Calculated properties

| Compound | Space group | System | Theory | Remark | Result | experiment |
|---|---|---|---|---|---|---|
| fluorite CeO$_2$ | - | biaxial ε$_∥$ = -0.8%, (001) plane | DFT (PBEsol) | - | volume 13.0 Å³ per atom | unstrained CeO2 (Fm-3m): volume = 13.20 Å³/atom (diffraction) |
| monoclinic Ba$_2$BiSbO$_6$ | - | - | r2SCAN meta-GGA | - | volume 15.7 Å³ per atom | volume = 15.54 Å³/atom (diffraction) |
| SrMn2Sb2 | P-3m1 | +2% biaxial strain in the (0001) plane, other dimensions held | SevenNet-l3i5 (machine-learned potential) | not the ground state; without LO-TO splitting | highest zone-center phonon 121 cm⁻¹ | - |
| AlAsO4 | Cmmm | - | SevenNet-0 (machine-learned potential) | - | formation energy -1.99 eV per atom | AlAsO4 (P3121): formation enthalpy = -1431.1 kJ/mol (298.15 K) |
| intermetallic TaWIr$_{10}$ | C2/m, no. 12 | - | r²SCAN+rVV10 | - | formation energy -0.35 eV per atom | - |
| 2H-TaS2 | P63/mmc | -1.5% biaxial strain in the (0001) plane | HSE06+D3(BJ) | - | lowest optical phonon at the zone centre (negative if imaginary) 35.93 cm⁻¹ | - |
| intermetallic PtCu | Pmmn, no. 59 | - | r2SCAN meta-GGA | - | bulk modulus 213 GPa | - |
| Mn$_2$RuC$_6$N$_6$ | P$\bar{3}$1m, no. 162 | - | r2SCAN meta-GGA | not the ground state | formation energy -0.07 eV per atom | - |
| NbRhSi (niobium rhodium silicide) | F$\bar{4}$3m, no. 216 | - | r2SCAN meta-GGA | - | lowest optical phonon at the zone centre (negative if imaginary) 248.9 cm⁻¹; mean lattice thermal conductivity at 300 K 43.49 W/(m K); mean lattice thermal conductivity at 300 K with a single isotope of each element 43.72 W/(m K) | - |
| Ca$_2$Au$_2$PSb | P3m1, no. 156 | under 4 GPa | r2SCAN meta-GGA | - | volume 21.8 Å³ per atom | - |
| Ba$_3$Sb$_2$O$_8$ | R$\bar{3}$m, no. 166 | biaxial ε$_∥$ = -2.4%, (0001) plane | r²SCAN+rVV10 | - | calculated smallest direct gap 3.664 eV | - |
| InAlN$_2$ (indium aluminum nitride) | P3m1, no. 156 | - | PET-OMAD-S (machine-learned potential) | - | bulk modulus 159 GPa | - |
| Mg2Cu3Sb | P-3m1 | - | HISS+SOC | - | density of states within about 0.2 eV of the Fermi level 0.218 states/eV per atom | - |
| BeHg$_4$S$_5$ (beryllium mercury sulfide) | I$\bar{4}$, no. 82 | - | MS1 | - | electron effective mass 0.07 electron masses | - |
| YNiSi2 | R-3m | - | DFT (PBEsol) | - | phonon-limited resistivity at 300 K 13.9 μΩ cm | - |
| Y$_2$ZnTiO$_6$ (yttrium zinc titanium oxide) | R$\bar{3}$, no. 148 | - | DFT (PBEsol) | without LO-TO splitting | highest zone-center phonon 713 cm⁻¹ | - |